r²SCAN predicts that Pb$_2$CGe (space group R3m) has a mean atomic volume of 25.2 Å³/atom.
MACE-MPA-0 (machine-learned potential) predicts that AuAgPd2In (space group Cm) has a mean atomic volume of 17.8 Å³/atom.
MACE-MPA-0 (machine-learned potential) gives Mg$_3$TiCo$_4$ (space group P4/mmm) a mean atomic volume of 13.6 Å³/atom.
GGA-PBEsol predicts that Fe$_5$Ga (space group C2/m) has a mean atomic volume of 11.3 Å³/atom.
PET-OMat-S (machine-learned potential) gives TaMn$_3$Cr$_2$ (space group Cmmm) a mean atomic volume of 12.3 Å³/atom.
MACE-MPA-0 (machine-learned potential) predicts that LaRh6In5 (space group Cmmm) has a mean atomic volume of 17.9 Å³/atom.
GGA-PBEsol gives MnO (space group P-62m) (remark: doubtful) a mean atomic volume of 9.8 Å³/atom. As measured, MnO (Fm-3m) has a volume of 10.97 Å³/atom (diffraction).
GGA-PBEsol gives YAg$_3$Pd$_8$Bi$_4$ (space group I4/mmm) a mean atomic volume of 18.4 Å³/atom.